Simulation summary

We ran PBE0 on CaSrSn2O6 (P4/mmm) and found that its calculated minimum direct band gap is 4.378 eV.

We ran GW (G₀W₀@PBE) on Al2Ga2P3As (Pm) (at 1 GPa) and found that its calculated minimum direct band gap is 2.143 eV.

We ran GW (G₀W₀@PBE) on KNbSe2 (P63/mmc) (-2% biaxial strain in the (0001) plane) and found that its calculated minimum direct band gap is 1.605 eV.

When wurtzite AlN (P63mc) (-1.5% biaxial strain in the (11-20) plane) is calculated with GW (G₀W₀@PBE), the calculated minimum direct band gap is 5.769 eV. In experiments on unstrained AlN (P63mc), the band gap is 6.1 eV.

When GeSi2N4 (Imma, orthorhombic) is calculated with LDA, the calculated minimum direct band gap is 1.782 eV.

When ordered GaSe0.5S0.5 (P-6m2, hexagonal) (at 3 GPa) is calculated with GW (G₀W₀@PBEsol), the calculated minimum direct band gap is 2.151 eV.

When Si3GeP4SeO (P1) is calculated with LDA, the calculated minimum direct band gap is 1.066 eV.

We ran HSE06@PBE on antifluorite Na2O (strained +3% in shear between [001] and [110]) and found that its calculated minimum direct band gap is 3.481 eV.

We ran LDA on TaScO2S2 (R-3m, rhombohedral) (remark: doubtful: the gap is so narrow that the bands may be crossed or inverted) and found that its calculated minimum direct band gap is 0.656 eV.

We ran PBE on BeCdZnTe3 (P3m1) and found that its calculated minimum direct band gap is 1.060 eV.

When ZnZrF6 (Fm-3m) is calculated with PBE, the calculated minimum direct band gap is 6.410 eV.

We ran r2SCANh on BaSr2MgGe2O8 (P-3m1) (-4.5% biaxial strain in the (0001) plane) and found that its calculated minimum direct band gap is 5.479 eV.

We ran r2SCANh on Hf2ScRbO6 (Amm2, orthorhombic) and found that its calculated minimum direct band gap is 5.143 eV.

We ran LDA on ZnCdMgO3 (P3m1, trigonal) ((0001) biaxial strain, ε = -2%) and found that its calculated minimum direct band gap is 1.082 eV.

We ran GW (G₀W₀@PBEsol) on ordered AlSe0.75S0.25 (P3m1, trigonal) and found that its calculated minimum direct band gap is 3.175 eV.

When CsAgO (I4/mmm) (+2% biaxial strain in the (001) plane) is calculated with HSE06, the calculated minimum direct band gap is 2.625 eV.

When Cd4S3Se (Cm) (-4.5% biaxial strain in the (001) plane) is calculated with HSE06@PBE, the calculated minimum direct band gap is 1.615 eV.

When CsCl-type TlI is calculated with r2SCAN, the calculated minimum direct band gap is 2.430 eV. In the lab, TlI (Cmcm) shows a band gap of 2.8 eV.

We ran PBE on Mg3P2 (Pn-3m, cubic) and found that its calculated minimum direct band gap is 1.229 eV. As measured, Mg3P2 (Ia-3) has a band gap of 1.6 eV (approximate value).

We ran LAK on ordered KCl0.8I0.2 (R-3m, rhombohedral) (at 4 GPa) and found that its calculated minimum direct band gap is 4.498 eV.

We ran r2SCAN+D3(BJ) on SiO2 (P6_222, hexagonal) (ε_[1-100] = -0.75%, uniaxial) and found that its calculated minimum direct band gap is 6.486 eV. As measured, unstrained SiO2 (P42/mnm) has an optical gap of 8.75 eV (single crystal, 290 K, optical absorption threshold).

We ran B3PW91 on 2H-WTe2 (P63/mmc) and found that its calculated minimum direct band gap is 1.881 eV.

We ran HSE06 on a nanosheet of AlBSb2 and found that its calculated minimum direct band gap is 1.540 eV.

When AlInO3 (R-3) is calculated with GW (G₀W₀@PBE), the calculated minimum direct band gap is 4.582 eV.